{"formula": "α-GeTe", "sg": "R3m", "xc": "PBEsol", "formation energy [eV/atom]": -0.14, "measured": "formation enthalpy -49.6 kJ/mol, or -0.257 eV per atom (at 298 K)"}
{"formula": "AgNi₄Co₃", "sg": "P2/m", "xc": "EAM (force field)", "lowest optical phonon at the zone centre (negative if imaginary) [cm⁻¹]": 97.32}
{"formula": "VNbTi₂N₄", "sg": "R3m", "xc": "GFN1-xTB (tight binding)", "lowest optical phonon at the zone centre (negative if imaginary) [cm⁻¹]": 102.7}
{"formula": "CoTa₂", "sg": "I4/mcm", "xc": "PBE", "density of states within about 0.2 eV of the Fermi level [states/eV per atom]": 0.834}